DFT (LDA) run on Pb₃SnSe₄ (space group C2/m) finished: formation energy = -0.52 eV per atom
DFT-PBEsol run on Rh₄Bi₄Se₃S (space group R3), +0.8% uniaxial strain along [11-20] (remark: without LO-TO splitting) finished: highest zone-center phonon = 287 cm⁻¹
hybrid DFT (HSE06) run on epsilon-TiO, +4.5% biaxial strain in the (0001) plane, other dimensions held finished: lowest optical phonon at the zone centre (negative if imaginary) = 243.6 cm⁻¹
r²SCAN+SOC run on Cu2Al (space group P4/nmm) finished: density of states within about 0.2 eV of the Fermi level = 0.359 states/eV per atom
DFT (r2SCAN) run on VMoC (space group P31m) finished: density = 7.575 g/cm³, mean distance to the nearest neighbour = 2.046 Å, lattice constant a = 5.104 Å, lattice constant c = 4.632 Å, mean distance from the V site to its 3 nearest neighbours = 2.022 Å
hybrid DFT (HSE06) run on Mg₃Mn₂HgS₆ (space group P3m1) (remark: not the ground state) finished: magnetic moment = 0.83 μB per atom
DFT (r2SCAN) run on BaAlIn₂Ge (space group Imm2) finished: electron-phonon coupling constant λ = 0.527, electrons' mean free path at 300 K = 6.713 nm
r²SCAN+D3(BJ) run on CaIn₂TiO₆ (space group R3) finished: mean electronic relative permittivity = 4.549, long-wavelength refractive index (mean over directions) = 2.133, birefringence (extraordinary less ordinary index) = -0.079
DFT-PBEsol run on NiMgGe (space group P4/nmm) finished: formation energy = -0.37 eV per atom
hybrid DFT (HSE06) run on CaTe (space group P6₃/mmc) finished: computed smallest direct gap = 2.876 eV
DFT-PBEsol run on A15 Ti3Ir (space group Pm-3n), +3.6% biaxial strain in the (001) plane finished: volume = 15.5 Å³ per atom; vs measured: unstrained Ti3Ir (Pm-3n): volume = 15.71 Å³/atom (diffraction)
rVV10 run on SnI₃ (space group C2/m) (remark: without LO-TO splitting) finished: highest zone-center phonon = 194 cm⁻¹
DFT (r2SCAN) run on beta-Ga₂Se₃ (space group Cc) finished: lowest optical phonon at the zone centre (negative if imaginary) = 55.57 cm⁻¹, mean electronic relative permittivity = 6.960, long-wavelength refractive index (mean over directions) = 2.638; vs measured: Ga2Se3 (F-43m): refractive index = 2.7 (Wemple-DiDomenico fit to the index from reflectance below the gap); Ga2Se3 (phase not stated): electronic permittivity = 8.9
DFT (r2SCAN) run on MgLa₂Zn₃Al₄ (space group P4̄m2) finished: resistivity from phonons at 300 K (in the basal plane) = 17.86 μΩ cm, resistivity from phonons at 300 K (along c) = 32.32 μΩ cm, electron-phonon coupling constant λ = 0.322, electrons' mean free path at 300 K = 9.748 nm
HISS run on Ir₂Ni (space group P3̄m1), -2% uniaxial strain along [11-20] finished: volume = 13.2 Å³ per atom
CAM-B3LYP+SOC run on In₂Ti₂O₇ (space group C2/m), -3% biaxial strain in the (001) plane, other dimensions held finished: computed band gap = 8.24 eV
DFT-PBEsol run on Cd₅MgS₄Te₂ (space group P3m1) finished: volume = 27.3 Å³ per atom
LMBJ run on Ca₃ZnO₄ (space group Pm) finished: electron effective mass = 0.54 electron masses
DFT (r2SCAN) run on K₃Cu₃P₂ (space group R3̄m) finished: lowest optical phonon at the zone centre (negative if imaginary) = 79.72 cm⁻¹, mean electronic relative permittivity = 6.768, long-wavelength refractive index (mean over directions) = 2.602
HSE06+D3(BJ) run on Sn₄S₅Se₃ (space group Pm) finished: computed band gap = 1.56 eV; vs measured: SnS1.25Se0.75 (alloy, P-3m1): optical gap = 1.71 eV (300 K, piezoreflectance)
DFT (r2SCAN) run on V₅Zn (space group Cmmm) finished: density of states within about 0.2 eV of the Fermi level = 1.018 states/eV per atom
DFT (LDA) run on Mg₃CdS₄ (space group P4̄3m), -0.75% uniaxial strain along [001] finished: computed band gap = 2.43 eV
DFT (r2SCAN) run on Ti₈Fe₂ZnCd (space group I4/mmm), +1.5% uniaxial strain along [001], other dimensions held finished: density of states within about 0.4 eV of the Fermi level = 0.719 states/eV per atom, energy relative to the unstrained cell = 1.854 meV/atom, uniaxial stress, positive in tension = 2.360 GPa
DFT (r2SCAN) run on YSc2InN4 (space group Pmmm) finished: lowest optical phonon at the zone centre (negative if imaginary) = 125.7 cm⁻¹
PET-OMat-S (machine-learned potential) run on SrAl₂S₄ (space group I422), -0.8% biaxial strain in the (110) plane (remark: without LO-TO splitting) finished: highest zone-center phonon = 504 cm⁻¹
DFT (r2SCAN) run on Y₂SbTe (space group R3̄m) finished: volume = 29.7 Å³ per atom
hybrid DFT (HSE06) run on Nb₇Cu (space group P4/mmm) finished: formation energy = 0.05 eV per atom
PBEsol+SOC run on InAuSb₂ (space group Pmm2), on the lattice of InGaSb2 (remark: doubtful: the cells may differ in a second way, such as a distortion that only some of them made, so their differences needn't come from the stated change) finished: density of states within about 0.2 eV of the Fermi level = 0.423 states/eV per atom, mean Fermi velocity = 9.353 10⁵ m/s
DD-r²SCANH run on alpha-GaN, +3% biaxial strain in the (11-20) plane finished: computed smallest direct gap = 3.065 eV; vs measured: unstrained GaN (hexagonal, P63mc): band gap = 3.4 eV
DFT-PBEsol run on SnGeSTe (space group R3m), +2.4% biaxial strain in the (0001) plane finished: strain normal to the (0001) plane = -2.600 %
hybrid DFT (HSE06) run on CaScZn₄ (space group F4̄3m) (remark: doubtful: it includes the strain energy of another functional's geometry) finished: formation energy = -0.25 eV per atom
DFT (LDA) run on CsRbK2I4 (space group P2/m), at 2 GPa finished: computed smallest direct gap = 3.977 eV